Calculated properties

Crystal & Symmetry & System & experiment & Method & Remark & Result \\
\hline
CaRh3O4 & Pm-3n & neutral Ca-on-Rh antisite, 32-atom cell & - & r²SCAN & - & density of states within about 0.4 eV of the Fermi level 0.717 states/eV per atom \\
Al$_{6}$PtRh$_{5}$ & Cmmm, No. 65 & neutral aluminum vacancy (next to 6 Al, 1 Pt and 7 Rh), 36-atom cell & - & vdW-DF & - & density of states within about 0.4 eV of the Fermi level 0.282 states/eV per atom \\
Al$_{3}$Ga$_{2}$PAs$_{4}$ (100) & Imm2, No. 44 & 8.0 Å film & - & HSE & - & electron affinity 3.96 eV \\
VCo6Ge & P4/mmm & - & - & BEEF-vdW & doubtful & density of states within about 0.4 eV of the Fermi level 1.298 states/eV per atom; spin polarisation near the Fermi level -48.51 %; largest spin moment on one atom 1.380 μB \\
AlCaSi & I4$_{1}$md, No. 109 & - & - & r²SCAN & - & energy of formation -0.44 eV/atom \\
Pd$_{8}$V$_{2}$As & P$\bar{1}$, No. 2 & gold-on-palladium substitution (next to 1 As), 1 in 24 & - & optPBE-vdW & - & density of states within about 0.4 eV of the Fermi level 0.867 states/eV per atom \\
Ga$_{2}$NiCa (001) & Cmcm, No. 63 & 13.8 Å film & - & r2SCAN+rVV10 & - & density of states within about 0.2 eV of the Fermi level 0.514 states/eV per atom \\
Ni$_{4}$Pd$_{3}$Co (100) & I4/mmm, No. 139 & 5.5 Å film & - & HSE & doubtful: it includes the strain energy of another functional's geometry & surface energy 1.33 J/m2 \\
ordered MoS$_{1.5}$Te$_{0.5}$ & Cm, No. 8 & - & - & HSE06+D3 & - & volume 19.5 Å³/atom \\
Zr2Al2Si2C5 & R-3m & - & - & LDA & - & density of states within about 0.4 eV of the Fermi level 0.135 states/eV per atom \\
4H-SnS2 & P63mc & I substituting for S (site 2 of 2), 1 in 16 & - & HSE06+D3(BJ) & - & substitution energy 0.79 eV \\
tetragonal YLiF$_{4}$ & - & neutral yttrium vacancy, 24-atom cell & - & r2SCAN-L & - & net spin moment of the cell 3 μB; largest spin moment on one atom 0.459 μB \\
W$_{2}$CaB$_{6}$ & Immm, No. 71 & neutral calcium antisite on the tungsten site, 27-atom cell & - & rMS-RPBEl & - & density of states within about 0.4 eV of the Fermi level 0.223 states/eV per atom \\
ordered PbSe$_{0.5}$Te$_{0.5}$ & R3m, No. 160 & antimony-on-selenium substitution, 1 in 7 & undoped PbSe0.5Te0.5 (alloy, Fm-3m): band gap = 0.3 eV (300 K, optical gap) & GGA-PBEsol & - & calculated widest gap near the Fermi level 0.301 eV; calculated gap between filled and empty levels 0.000 eV \\
ZnBaS$_{2}$ & P4$_{2}$/m, No. 84 & - & - & GGA-PBEsol & - & bulk modulus 31 GPa \\
SnYF$_{7}$ & P2$_{1}$, No. 4 & erbium-on-yttrium substitution, 1 in 4 & - & GGA-PBEsol & - & substitution energy 0.89 eV \\
MoTaS$_{3}$Te & P2/m, No. 10 & indium-on-molybdenum substitution, 1 in 4 & - & vdW-DF & doubtful: it includes the strain energy of another functional's geometry & substitution energy 2.88 eV \\
V$_{2}$TiN & P4/nmm, No. 129 & zirconium-on-titanium substitution, 1 in 8 & - & GGA-PBEsol & - & substitution energy 0.44 eV \\
CaGeSeO6 & P312 & - & - & LDA & doubtful & hole mass (harmonic mean over directions) 6.329 m_e \\
CoSc$_{2}$Mg & P4/mmm, No. 123 & zirconium-on-scandium substitution, 1 in 16 & - & r2SCAN+rVV10 & doubtful: the average over energy may be far from the value at the Fermi level itself, and can even change the other way & density of states within about 0.4 eV of the Fermi level 0.474 states/eV per atom; spin polarisation near the Fermi level 31.97 % \\
β-MoSi$_{2}$ & - & aluminum-on-molybdenum substitution, 1 in 9 & - & r²SCAN & - & lattice constant a 4.606 Å; lattice constant c 6.552 Å; mean distance from the doped site to its 10 nearest neighbours 2.630 Å; change in volume per atom 0.752 % \\
GaFeV & - & (110) thin film, about 10 Å thick, with In for the outermost Ga & - & GGA-PBEsol & - & net moment 0.04 μB/atom \\
Ag$_{2}$Au$_{3}$ (110) & I4/mmm, No. 139 & 8.1 Å film & - & PET-OMat-S (machine-learned potential) & - & surface energy 0.84 J/m2 \\
SnMgO$_{2}$ & Pmm2, No. 25 & two-dimensional (2D) nanosheet, 2 layers & - & SCAN+rVV10 & doubtful & electron affinity 2.14 eV \\
ordered HfSe$_{1.5}$Te$_{0.5}$ & P2/m, No. 10 & neutral oxygen at an interstitial site, 24-atom cell, from the pure elements & - & r2SCAN+D3(BJ) & doubtful & defect formation energy -2.13 eV \\
Pt$_{5}$S$_{4}$Se$_{3}$Te$_{3}$ & P3m1, No. 156 & neutral tellurium antisite on the selenium site (site 1 of 3), 45-atom cell & - & r2SCAN+D3(BJ) & - & mean outward shift of the defect site's first shell of neighbours 0.070 Å; largest shift of a host atom 0.111 Å \\
Cd$_{3}$SbBr$_{3}$ & Pm, No. 6 & gallium-on-cadmium substitution (site 1 of 3), 1 in 12 & - & WC & doubtful: it includes the strain energy of another functional's geometry & substitution energy 0.59 eV \\
RhLaC$_{2}$ & P4$_{1}$, No. 76 & neutral lanthanum vacancy, 32-atom cell & - & r²SCAN & - & mean outward shift of the defect site's first shell of neighbours 0.015 Å; largest shift of a host atom 0.223 Å \\
PuAs & Fm-3m & (001) surface, 11.5 Å film & - & GGA-PBEsol & - & calculated band gap 0.00 eV \\
NpS$_{2}$ & P4/nmm, No. 129 & antimony-on-sulfur substitution (5-fold site), 6.25% Sb & - & PBEsol+SOC & - & density of states within about 0.4 eV of the Fermi level 1.728 states/eV per atom; net spin moment of the cell 23.71 μB; largest spin moment on one atom 3.121 μB; largest orbital moment on one atom, in size 2.963 μB \\
Y$_{6}$SbP$_{2}$S$_{3}$ & C2/m, No. 12 & - & - & MACE-MPA-0 (machine-learned potential) & - & energy of formation -1.75 eV/atom \\
AlMn$_{2}$Si & I4/mmm, No. 139 & - & - & SOGGA & - & net moment 1.06 μB/atom \\